Q: What does PET-MAD-S 1.6 (machine-learned potential) give for VTiC (Cmmm)?
A: The volume per atom is 12.1 Å³ per atom.

Q: What does r2SCAN meta-GGA give for NiCo4 (Immm)?
A: The volume per atom is 10.7 Å³ per atom.

Task: estimate the PBEsol+D3(BJ) result for Si4C3Ge (P-43m) (+3% biaxial strain in the (001) plane).
Answer: volume per atom 12.9 Å³ per atom

Task: estimate the vdW-DF-C09 result for Sc3Si5 (P-62m).
Answer: volume per atom 16.6 Å³ per atom

Task: estimate the PET-OMat-S+D3(BJ) (machine-learned potential) result for Zn2MgS3 (R3m).
Answer: volume per atom 20.4 Å³ per atom

Q: What does GGA-PBEsol give for IrNbTa2 (Fm-3m)?
A: The volume per atom is 16.4 Å³ per atom.

Task: estimate the HSE06+D3 result for HgI2Cl (P1).
Answer: volume per atom 40.4 Å³ per atom

Q: What does r2SCAN meta-GGA give for InGaAl2Sb4 (P-4m2)?
A: The volume per atom is 30.7 Å³ per atom.

Q: What does SevenNet-l3i5 (machine-learned potential) give for Zn2La4SrBaO10 (I422)?
A: The volume per atom is 15.4 Å³ per atom.

Task: estimate the PET-OMAD-S (machine-learned potential) result for LiNbO3-type magnesium titanate (-1.5% uniaxial strain along [0001]).
Answer: volume per atom 10.1 Å³ per atom
As measured, unstrained MgTiO3 (R-3) has a volume of 10.25 Å³/atom (diffraction).

Q: What does DFT-LDA give for Rh5Mg (P-62m)?
A: The volume per atom is 13.6 Å³ per atom.

Task: estimate the HSE06 hybrid DFT result for In3Na3SeS5 (P31m) (at 1.5 GPa).
Answer: volume per atom 21.1 Å³ per atom

Q: What does optB88-vdW give for Mo2TaN3 (R32)?
A: The volume per atom is 10.5 Å³ per atom.

Task: estimate the HSE06 hybrid DFT result for Co2LaGe2 (I4/mmm).
Answer: volume per atom 16.8 Å³ per atom

Q: What does MACE-MPA-0 (machine-learned potential) give for TaSrO3 (P4/mbm)?
A: The volume per atom is 13.4 Å³ per atom.

Q: What does GGA-PBEsol give for AuBa2As (Fm-3m)?
A: The volume per atom is 30.1 Å³ per atom.

Task: estimate the r2SCAN meta-GGA result for AlHg2 (P21/m) (remark: doubtful: it relaxed to a cell whose proportions differ from the given one's by over 8%).
Answer: volume per atom 22.4 Å³ per atom

Q: What does PET-OMat-S (machine-learned potential) give for ZnRhIr2 (Pmm2)?
A: The volume per atom is 14.3 Å³ per atom.

Task: estimate the GGA-PBEsol result for Ga2Se2S (Cm).
Answer: volume per atom 25.6 Å³ per atom

Q: What does GGA-PBEsol give for anatase titanium dioxide (I41/amd) (+0.75% uniaxial strain along [100])?
A: The volume per atom is 11.3 Å³ per atom.
As measured, unstrained TiO2 (I41/amd) has a volume of 11.36 Å³/atom (diffraction).

Task: estimate the r2SCAN meta-GGA result for NbMn (Pm-3m).
Answer: volume per atom 14.2 Å³ per atom

Q: What does DFT-LDA give for MgCs2H4 (I4/mmm) (-0.8% uniaxial strain along [100])?
A: The volume per atom is 17.6 Å³ per atom.
Experimentally, unstrained MgCs2H4 (Pnma) has a volume of 23.59 Å³/atom (diffraction).

Task: estimate the rSCAN result for rock-salt cesium fluoride (Fm-3m).
Answer: volume per atom 27.1 Å³ per atom
Experimentally, CsF (Fm-3m) has a volume of 27.11 Å³/atom (diffraction).

Task: estimate the HSE06+D3(BJ) result for Ga2Tl2S3Te (P3m1) (at 1.5 GPa).
Answer: volume per atom 24.5 Å³ per atom